DFT results

trigonal Pb2SnNb3O9 in P-3m1, No. 164 was studied in r²SCAN+rVV10, where its average volume per atom equals 13.2 Å^3/atom.
Within PET-OMat-S (machine-learned potential), TaNbC2 in C2/m (-0.8% uniaxial strain along [001]) is found to have an average volume per atom of 11.3 Å^3/atom.
Within RPBE, B20 cobalt monosilicide in P2_13, No. 198 (at 8 GPa) is found to have an average volume per atom of 10.8 Å^3/atom.
Within DFT (r2SCAN), trigonal ordered Mg0.25Cd0.5Zn0.25O in P3m1, No. 156 is found to have a harmonic mean of the directional hole effective masses of 0.545 m_e.
rutile tin(IV) oxide in P4_2/mnm, No. 136 (-1.2% biaxial strain in the (110) plane) was studied in HSEsol (remark: doubtful: it includes the strain energy of another functional's geometry), where its E_strained − E_unstrained equals -4.062 meV atom⁻¹.
Within PET-MAD-S 1.6+D3(BJ) (machine-learned potential), zinc-blende ZnO (+1.6% uniaxial strain along [111]) (remark: without LO-TO splitting) is found to have an ω_max(Γ) of 396 cm^-1. Measurements on ZnO (P63mc) find a highest zone-centre phonon of 552 cm⁻¹ (the silent B1 mode, at 10 K, by inelastic neutron scattering, on a single crystal).
lonsdaleite germanium was studied in DFT-PBE, where its lowest optical phonon frequency at Γ (imaginary shown as negative) equals 48.32 cm^-1.
orthorhombic Zn2CrGe2 in Imm2, No. 44 was studied in PET-OMat-S (machine-learned potential) (remark: without LO-TO splitting), where its ω_max(Γ) equals 252 cm^-1.
Within DFT (r2SCAN), tetragonal ordered PbTi0.5Hf0.5O3 in P4/mmm, No. 123 is found to have a computed direct band gap of 2.792 eV.
orthorhombic MoAsI in Pnma, No. 62 (+1% biaxial strain in the (001) plane) was studied in PBE+D3(BJ), where its a equals 6.384 Å, its unit-cell edge length b equals 3.448 Å, its c lattice constant equals 12.26 Å, its crystallographic density Dx equals 7.328 g/cm3, its average nearest-neighbor distance equals 2.623 Å and its shortest bond length from As to its first coordination sphere equals 2.585 Å.
Within DFT-PBEsol, tetragonal LaGeAs in I-4m2, No. 119 is found to have an average DOS within approximately ±0.2 eV of the Fermi level of 0.483 states/eV per atom.
LiNbO3-type lithium metatantalate (+1.2% biaxial strain in the (0001) plane) was studied in DFT-PBE, where its average volume per atom equals 11.0 Å^3/atom. In experiments on unstrained LiTaO3 (R3c), the volume is 10.57 Å³/atom (293 K, diffraction).
cubic WO3 (tungstic oxide) in Pm-3m, No. 221 was studied in GW (G₀W₀@PBEsol), where its computed direct band gap equals 2.224 eV. As measured, WO3 (P21/c) has a smallest direct gap of 3.5 eV (direct optical gap, photoelectrochemical).
Within GLLB-SC, Na2PdC2 in P-3m1 (-1% biaxial strain in the (0001) plane) is found to have an effective mass of electrons of 0.31 m_e.
tetragonal PbBi in P4/mmm, No. 123 was studied in PBE+D3, where its average DOS within approximately ±0.2 eV of the Fermi level equals 0.504 states/eV per atom and its average vF equals 11.90 10⁵ m/s.
Within DFT-PBE, Cu7Zn in P2/m (-0.8% biaxial strain in the (001) plane) is found to have an a of 4.430 Å, a unit-cell edge length b of 2.581 Å, a c lattice constant of 8.616 Å, a crystallographic density Dx of 8.732 g/cm3, an average nearest-neighbor distance of 2.560 Å and a shortest bond length from Cu to its first coordination sphere of 2.556 Å.